r2SCAN run on Mg₄Zn₃O₇ [R3m, no. 160] finished: mean electron mass = 0.37 m_e
r2SCAN run on Pb₂CdSnTe₄ [Cccm, no. 66], under uniaxial strain of +1.6% in the [100] direction finished: volume = 32.7 Å³/atom
HSE06 run on InSb [P-6m2], on the lattice of InBi (remark: doubtful: it relaxed to a cell whose proportions differ from the given one's by over 8%) finished: calculated band gap = 0.00 eV; vs expt.: unstrained InSb (F-43m): band gap 0.16 eV
mBEEF run on Bi₈Te₃ [R3̄m, no. 166], under biaxial strain of -0.5% in the (0001) plane finished: energy relative to the unstrained cell = 0.376 meV/atom, mean in-plane stress, positive in tension = -0.354 GPa
SOGGA run on LaNiAl [C2/m] (remark: doubtful: it includes the strain energy of another functional's geometry) finished: energy of formation = -0.48 eV/atom
HSE06 run on Ta₄CoFe₃ [P4/mmm, no. 123] finished: density of states within about 0.2 eV of the Fermi level = 0.507 states/eV per atom, spin polarisation near the Fermi level = 71.61 %, largest spin moment on one atom = 2.349 μB
HSE06 run on SrRuTeO₆ [P312, no. 149], under biaxial strain of -0.75% in the (0001) plane finished: volume = 14.0 Å³/atom
HSE06+BSE run on CSe2 [P42/mnm] finished: binding energy of the lowest direct exciton = 2.207 eV, energy of the lowest bright exciton = 2.604 eV
r2SCAN run on NbS [P-6m2], +2.25% biaxial strain in the (0001) plane finished: volume = 16.1 Å³/atom; vs expt.: unstrained NbS (P-6m2): volume 15.55 Å³/atom (diffraction)
MACE-MPA-0 (machine-learned potential) run on K₅PdAgO₂ [P4/mmm, no. 123] finished: shear modulus (Hill average) = 10.05 GPa, Young's modulus (Hill average) = 24.98 GPa, elastic constant C11 = 31.31 GPa, elastic constant C12 = 5.43 GPa, elastic constant C13 = 6.51 GPa, elastic constant C33 = 49.01 GPa
rMS-RPBEl run on AgCu₄Sn [F4̄3m, no. 216] finished: volume = 14.2 Å³/atom
PBEsol run on RaMgSbH [P3m1, no. 156] finished: calculated band gap = 1.57 eV
PBEsol+D3(BJ) run on CClN [I4mm, no. 107], at p = 1.5 GPa finished: volume = 19.0 Å³/atom; vs expt.: CClN (Pmmn) at ambient pressure: volume 21.63 Å³/atom (diffraction)
r2SCAN+D3(BJ) run on C₁₂H₁₂S₄ [P2₁/c, no. 14], at p = 2 GPa finished: lattice constant a = 6.036 Å, lattice constant b = 13.34 Å, lattice constant c = 12.63 Å, density = 1.860 g/cm³, mean distance to the nearest neighbour = 1.237 Å, shortest distance from S to its first shell of neighbours = 1.734 Å
PBEsol run on RhPt₅Cu₄ [P4/mmm, no. 123] (remark: without LO-TO splitting) finished: top optical phonon = 238 cm-1
PBEsol+D3(BJ) run on C₅H₂BrI₂N [P2₁/c, no. 14] (remark: doubtful: it includes the strain energy of another functional's geometry) finished: energy of formation = 0.06 eV/atom
PBEsol run on SrCaSnPbTe4 [P2/m], +3% uniaxial strain along [010], other dimensions held finished: calculated band gap = 1.10 eV
PBEsol+DMFT run on HfMnGaC [P6̄m2, no. 187] finished: largest lasting moment of a d shell in the paramagnet = 0.965 μB, largest instantaneous moment of a d shell = 2.133 μB, mass enhancement of the quasiparticles = 2.027
r2SCAN+D3(BJ) run on CH₄N₂O [P2₁2₁2, no. 18], at p = 0.5 GPa finished: lowest optical phonon at the zone centre (negative if imaginary) = 91.25 cm⁻¹
PBEsol run on Li₂CuSbS₄ [Pc, no. 7], ε_biax = +2% in the (001) plane, all other strains zero finished: median energy of the optical transitions = 3.932 eV, energy relative to the unstrained cell = 4.341 meV/atom, mean in-plane stress, positive in tension = 1.771 GPa
MACE-MPA-0 (machine-learned potential) run on In5GaP5Sb [Pmm2] (remark: without LO-TO splitting) finished: top optical phonon = 318 cm-1
SevenNet-l3i5 (machine-learned potential) run on Be₂CuGaTe₄ [I4̄2m, no. 121] finished: volume = 25.7 Å³/atom
DD-r2SCANH run on InAlO3 [R3c], -1.5% biaxial strain in the (0001) plane finished: calculated band gap = 5.57 eV
DD-RSH-CAM run on Na₂AgTlF₆ [R3, no. 146], at p = 2.5 GPa finished: calculated band gap = 5.80 eV
MS-PBEl run on C₂N₂O₃ [Pnma, no. 62] (remark: doubtful) finished: hole mass (harmonic mean over directions) = 3.767 m_e
PBEsol run on Rh2CoNiAl4 [P4/mmm] finished: energy of formation = -0.85 eV/atom
r2SCAN run on K₂MnS₂ [Ibam, no. 72], under uniaxial strain of -0.75% in the [100] direction finished: longest distance from S to its first shell of neighbours = 2.439 Å, mean transverse strain = 0.254 %
SevenNet-0 (machine-learned potential) run on VNbFe₄ [F4̄3m, no. 216] finished: longitudinal speed of sound in a polycrystal = 5.224 km/s, transverse speed of sound in a polycrystal = 2.665 km/s, elastic Debye temperature = 386.3 K
OFR2 run on CrPt₆Al [P4/mmm, no. 123] (remark: doubtful: it includes the strain energy of another functional's geometry) finished: energy of formation = -0.47 eV/atom
SevenNet-0 (machine-learned potential) run on NaCdPS4 [I-4] finished: energy of formation = -0.60 eV/atom
PBEsol run on Ge₂Sn₂S₃Te [Cm, no. 8] finished: energy of formation = -0.30 eV/atom
HSE06 run on NbNi2Fe [P4/mmm] (remark: doubtful: it includes the strain energy of another functional's geometry) finished: energy of formation = 0.03 eV/atom